Simulation summary

[r²SCAN+rVV10] rhombohedral SnBi3Sr2Ba2O12 (#146): volume per atom = 15.4 A^3/atom
[r²SCAN] tetragonal Be2SeS (#122): volume per atom = 15.8 A^3/atom
[HSE06 with independent particles, at long wavelengths] Cr(SO4)F (C2/c): long-wavelength birefringence in the independent-particle approximation with HSE06 bands = 0.032, HSE06 independent-particle refractive index in the long-wavelength limit = 1.68
[r²SCAN] L12 Au3Pt: formation energy from the elements = 0.03 eV per atom
[r²SCAN] tetragonal Al3GaAs4 (110) (#121): surface energy σ = 0.82 J m-2
[r²SCAN] Ca2TaNbO4F2 (Ima2): r2SCAN-BTE κ_l ∥ a at 300 K = 18.37 W/(m K), phonon thermal conductivity along b at 300 K from r²SCAN Boltzmann transport calculations = 3.71 W/(m K), phonon thermal conductivity along the c axis at 300 K from r2SCAN Boltzmann transport calculations = 16.36 W/(m K), phonon mean free path at which the normalized cumulative κ_L reaches 0.5 (BTE with r2SCAN, T = 300 K) = 46.8 nm, mean κ_lat at 300 K with no phonon–isotope scattering (r2SCAN phonon BTE) = 12.89 W/(m K), τ_4ph⁻¹/τ_tot⁻¹ for heat-carrying modes (r2SCAN-BTE, T = 300 K) = 7.1 %
[HSE06 with spin-orbit coupling where it matters, averaged at 300 K, over all directions] ilmenite SnTiO3: ⟨m_h*⟩ (HSE06) = 0.49 mₑ
[r²SCAN+U] MoO2F (I4/m): calculated density = 4.48 g/cm³, energy relative to competing phases = 43 meV/atom
[r²SCAN] tetragonal Sn2PtO6 (#136): calculated min. direct gap = 1.71 eV
[HSE06+D3] orthorhombic PbRb2O3 (#36): formation energy from the elements = -1.27 eV per atom
[r²SCAN] cubic NiCoFe2 (111) (#225): electron work function = 4.21 eV
[r²SCAN] SrMg2Pd2 (I4/mmm): second-largest principal plasma energy ħω_p as a fraction of the largest = 0.89, flat-surface solar absorptance = 32 %, visible light transmission (VLT) at 10 nm film thickness = 40 %, localised surface plasmon Q factor (−ε_1/ε_2) for 633 nm light = 1.04, 633 nm reflectivity = 70 %, 633 nm reflectivity contrast between light polarizations = 4 points
[r²SCAN+rVV10] PbS2 (Pa-3): calculated electronic band gap = 0.95 eV
[r²SCAN+rVV10] monoclinic CdCs2GeTe4 (223) (#15) (remark: perhaps lowered by a distortion): surface energy σ = 0.28 J m-2
[r²SCAN+rVV10] CsHgBr3 (Pm-3m): shear elastic modulus = 12 GPa, E = 31 GPa
[r²SCAN] orthorhombic WNb3 (#67): incompressibility = 200 GPa
[r²SCAN] orthorhombic RuWB4 (#51): formation energy from the elements = -0.36 eV per atom
[r²SCAN+rVV10] orthorhombic IrMoWB2 (#44): shear elastic modulus = 176 GPa, E = 451 GPa
[r²SCANh] orthorhombic cadmium germanium nitride (#33): static k value = 10.8
[r²SCAN's bands fitted to HSE06's (with spin-orbit coupling)] monoclinic ZnSb2 (#14), temperature: 600, bands: hse06, carriers: electrons, doping: 19: E_CBM − E_VBM of the bands used (HSE06+SOC) = 0.79 eV
[r²SCAN+rVV10] (SF3)(BF4) (Pnma): incompressibility = 15 GPa
[optB86b-vdW] trigonal Ag2Ti (#164): volume per atom = 16.9 A^3/atom
[r²SCAN] monoclinic NbNaSiO5 (#14): magnetic moment = 0.00 μB per atom
[r²SCAN] ScGa3S6 (P31): calculated electronic band gap = 2.28 eV
[r²SCAN] orthorhombic vanadium hemicarbide (#60): volume per atom = 10.8 A^3/atom [experimental value: volume 10.99 Å³/atom (diffraction)]
[r²SCAN+rVV10] TlScTe2 (R-3m), (0001) surface: E_vac − E_VBM = 3.58 eV
[r²SCAN] trigonal GaY2SiI2 (#156): incompressibility = 24 GPa
[r²SCAN] Be3SiAs2Se2 (Pmc21), (010) surface: surface energy σ = 0.47 J m-2
[HSE06] cubic RhSbTe (#198): calculated electronic band gap = 0.75 eV
[PBEsol] tetragonal rhodium(IV) oxide (#136): ρ_ph(300 K) along the most conductive axis = 9.63 μΩ cm, resistivity anisotropy ρ_max/ρ_min = 1.29, phonon contribution to the electrical resistivity at 77 K (Ziman formula) = 0.51 μΩ cm, relative temperature coefficient of the electron-phonon resistivity, d(ln ρ)/dT, at 300 K = 0.533 % per K, Drude relaxation time at 300 K = 33.7 fs, plasma frequency (PBEsol) = 3.74 eV
[r²SCAN+rVV10] trigonal HfPt3S8 (#164): magnetic moment = 0.00 μB per atom
[r²SCANh] tetragonal RuSn2In4Si2O9 (#139) (remark: without LO-TO splitting): highest phonon wavenumber at q = 0 (without LO–TO splitting) = 868 cm^-1